- Cu$_{2}$SnSb (R$\bar{3}$m): HSE06 (remark: without LO-TO splitting) maximum zone-center phonon frequency (no LO-TO splitting) 158 cm-1
- V2GaC (R3m): HSE06 V/N 12 Å³/atom
- Hf$_{4}$CN$_{2}$ (I$\bar{4}$m2): PBEsol (remark: without LO-TO splitting) maximum zone-center phonon frequency (no LO-TO splitting) 590 cm-1
- Na2NiO2 (R-3m): LDA density of electronic states g(E) within roughly 0.2 eV on either side of the Fermi level 0.505 states/eV per atom, spin polarisation near the Fermi level 73.81 %, largest local spin magnetic moment μ$_{spin}$ 1.033 μB
- NaAlSi (P63/mmc): PBEsol (remark: doubtful: two programs disagree under PBEsol) κ$_{ph}$ ∥ c at room temperature 1.292 W/m-K
- Hf2CN (Pmma): PET-OMat-S (machine-learned potential) V/N 12 Å³/atom
- Ta$_{2}$VC$_{3}$ (P4/nmm): PET-OMat-S (machine-learned potential) shear modulus (VRH average) 179.0 GPa, Young's modulus (Voigt–Reuss–Hill average) 449.2 GPa, elastic constant C$_{11}$ 543.8 GPa, elastic constant C$_{12}$ 232.5 GPa, elastic constant C$_{13}$ 149.3 GPa, elastic constant C$_{33}$ 598.9 GPa
- V$_{3}$Fe (Pm$\bar{3}$n), -2.25% (001) biaxial strain: PET-OMat-S (machine-learned potential) V/N 12 Å³/atom
- BaZnGa$_{2}$Al (I$\bar{4}$m2), -1% [001] uniaxial strain: PBEsol V/N 21 Å³/atom
- Ga$_{2}$SbB$_{2}$P$_{5}$ (Cm), keeping the Ga$_{2}$AlB$_{2}$P$_{5}$ lattice: PBEsol (remark: without LO-TO splitting) maximum zone-center phonon frequency (no LO-TO splitting) 721 cm-1
- LaLuO3 (Pnma), +2% uniaxial strain along [100], other dimensions held: r2SCAN (remark: without LO-TO splitting) maximum zone-center phonon frequency (no LO-TO splitting) 612 cm-1
- AgSbF$_{6}$ (R$\bar{3}$): HISS theoretical band-gap energy 5.1 eV
- YAlO3 (Imma), -3% uniaxial strain along [100]: SCAN+rVV10 V/N 10 Å³/atom [expt.: unstrained YAlO3 (P63/mmc): volume 12.34 Å³/atom (diffraction)]
- rock-salt CaO (Fm-3m): r2SCAN highest zone-center phonon frequency of the computed cell 291.6 cm-1
- ordered Na$_{0.5}$Li$_{0.5}$AuPbTe$_{2}$ (P2), -3% [100] uniaxial strain: TASK theoretical band-gap energy 1.6 eV
- SrCaAuZn (Amm2): r2SCAN V/N 28 Å³/atom
- TaSi$_{2}$ (Cmcm): vdW-DF-cx V/N 15 Å³/atom [expt.: TaSi2 (P6422): volume 14.47 Å³/atom (diffraction)]
- W$_{2}$Ga (I4/mcm): PET-OMat-S (machine-learned potential) V/N 16 Å³/atom
- Rb$_{4}$HClBr$_{2}$ (P2/m), -3% [001] uniaxial strain: HSE06 (remark: without LO-TO splitting) maximum zone-center phonon frequency (no LO-TO splitting) 456 cm-1
- MgCdSi2P4 (I-4): r2SCAN theoretical band-gap energy 1.7 eV
- Hf2NbC2N (I4mm): PET-OMAD-S (machine-learned potential) V/N 12 Å³/atom
- ScCuAl$_{2}$ (C2/m): HSE06 density of electronic states g(E) within roughly 0.4 eV on either side of the Fermi level 0.420 states/eV per atom, highest zone-center phonon frequency of the computed cell 361.8 cm-1
- CdZnGeS$_{4}$ (I$\bar{4}$): HSE06 theoretical band-gap energy 3.1 eV
- Nb$_{5}$Pt$_{3}$ (Cmmm): HSE06 V/N 17 Å³/atom
- Cr$_{2}$S$_{3}$ (R$\bar{3}$c): LC-ωPBE theoretical band-gap energy 6.1 eV [expt.: Cr2S3 (phase not stated): band gap 0.9 eV (n-type)]
- LaCuS2 (P3m1), +2.25% shear strain between [0001] and [1-100]: HSE06 mean nearest-neighbor separation 2.478 angstrom, shortest bond length from La to its first coordination sphere 2.801 angstrom, distance from lanthanum to the furthest atom in its first coordination sphere 2.953 angstrom
- AgCNTe (Cm): PET-MAD-S 1.6 (machine-learned potential) highest zone-center phonon frequency of the computed cell 2179 cm-1
- ordered Zr$_{0.5}$Ti$_{0.5}$MoS$_{4}$ (Cm): HSE12 (remark: doubtful) theoretical band-gap energy 0.2 eV
- Sc$_{3}$Ir$_{2}$Ga (P4/mmm): HSE06 lowest optical phonon frequency at Γ (imaginary shown as negative) 88.92 cm-1
- TiMoGeSi3 (C2): PBEsol B$_{0}$ 173 GPa
- Y$_{2}$Ru$_{3}$Pt (R$\bar{3}$m): HSE06 formation energy per atom -0.6 eV atom⁻¹
- ZnAl2O4 spinel (Fd-3m): r2SCAN formation energy per atom -2.9 eV atom⁻¹ [expt.: formation enthalpy -2067 kJ/mol (cubic)]